Simulation summary

| formula | space group | case | theory | remark | result | experiment |
|---|---|---|---|---|---|---|
| LaNiP | P63/mmc | - | hybrid DFT (HSE06) | - | density of states N(E) averaged over approximately E_F ± 0.4 eV 0.295 states/eV per atom | - |
| Hg3Zn2Te5 | I-4m2, No. 119 | (100) face, 6.7 Å thick | hybrid DFT (HSE06) | - | surface energy σ 0.2 J m-2 | - |
| Ag2InGaSe2Te2 | C2, No. 5 | (100) face, 15.6 Å thick | DFT (PBEsol) | - | ionization potential (IP) 5.3 eV | - |
| orthorhombic AgCNS | - | - | M06-SX | - | theoretical E_g 3.8 eV | AgCNS (C2/c): band gap = 3.4 eV (powder, nanostructure, diffuse reflectance) |
| molybdenum monophosphide | - | film with its surfaces parallel to the (110) planes, approximately 8 Å thick | HSE12 | - | E_vac − E_F 4.4 eV | - |
| SrRhAs | P2_13, No. 198 | (001) face, 9.7 Å thick | hybrid DFT (HSE06) | doubtful: it includes the strain energy of another functional's geometry | surface energy σ 1.0 J m-2 | - |
| K2PdS2 | Cmc2_1, No. 36 | - | r2SCAN+SOC | - | theoretical E_g 1.4 eV | - |
| Nb2MnSi2 | P4/mbm | - | MACE-MPA-0 (machine-learned potential) | not the ground state | E_form -0.5 eV atom⁻¹ | - |
| In6AlN7 | R3m | - | DFT (r2SCAN) | - | lattice constant a 3.469 angstrom; unit-cell parameter c 59.84 angstrom | - |
| titanium(III) oxybromide | Pmmn, No. 59 | selenium at the bromine position (SeBr), 1/8 substitution | r2SCAN+D3(BJ) | doubtful: the cells may differ in a second way, such as a distortion that only some of them made, so their differences needn't come from the stated change | ΔE_sub 0.7 eV | - |
| La6AlSb2 | - | film with its surfaces parallel to the (10-10) planes, roughly 7 angstroms thick, using the ordered phase's crystallographic axes, outermost lanthanum atoms replaced by lutetium | DFT (PBEsol) | - | average nearest-neighbor distance ⟨d_NN⟩ 3.071 angstrom; thickness t measured between outermost atomic centres 4.942 angstrom; d_NN between a substituted site and the rest of the film 3.019 angstrom | - |
| NiAu4Cu5 | P4/mmm | (110) surface, 4.1 Å film | DFT (r2SCAN) | - | E_vac − E_F 5.1 eV | - |
| Mn2Fe5Co | P-6m2, No. 187 | (11-20) face, 4.9 Å thick | DFT (r2SCAN) | - | net magnetization 3.1 μ_B/atom | - |
| Ag14SnGe | Amm2, No. 38 | neutral silver monovacancy (VAg) (site 4 of 7), 32-atom simulation cell | DFT (r2SCAN) | - | mean outward NN displacement Δr around the defect -0.028 angstrom; displacement d_max of the most displaced host atom 0.054 angstrom | - |
| Pd3Al | Pm-3m | - | DFT (PBEsol) | - | compression modulus 191 GPa | - |
| plutonium bismuthide | Fm-3m, No. 225 | (110) face, 8.9 Å thick | BEEF-vdW | not the ground state | net magnetization 2.6 μ_B/atom | - |
| chalcopyrite ZnGeP2 | I-42d | Cu substituting for Ge, 1 in 8 | hybrid DFT (HSE06) | - | theoretical largest energy gap near the Fermi level 1.456 eV | undoped ZnGeP2 (chalcopyrite, I-42d): band gap = 2.2 eV (0 K, direct) |
| ScAuOSe | P2_1, No. 4 | neutral scandium monovacancy (VSc) (site 2 of 2), 32-atom simulation cell | r2SCAN+D3(BJ)-ATM | doubtful | total spin moment per cell 0.333 μB; highest spin moment of any atom 0.078 μB | - |
| zinc monoxide | - | - | DFT (r2SCAN) | - | average volume per atom 12 Å³/atom | volume = 11.90 Å³/atom (293 K, diffraction) |
| Y2Pd4CuGa3 | P-4m2, No. 115 | neutral gallium-on-copper antisite (GaCu), 40-atom simulation cell | HISS | - | density of states N(E) averaged over approximately E_F ± 0.4 eV 0.414 states/eV per atom | - |
| Zn2CrAl3O8 | R-3m, No. 166 | lead at the chromium position (PbCr), 1/4 substitution | DFT (r2SCAN) | doubtful: two programs disagree under PBEsol | total spin moment per cell 8 μB | - |
| InSiTe3 | P-31m | sheet, 1 layer | HSE06+D3 | - | theoretical E_g 1.5 eV | - |
| Sr2TiSnO6 | Fm-3m, No. 225 | - | DFT-LDA | - | average volume per atom 12 Å³/atom | - |
| ZrTa2NbN4 | P4mm, No. 99 | hafnium at the zirconium position (HfZr), 1/4 substitution | DFT (PBEsol) | - | ΔE_sub 0.0 eV | - |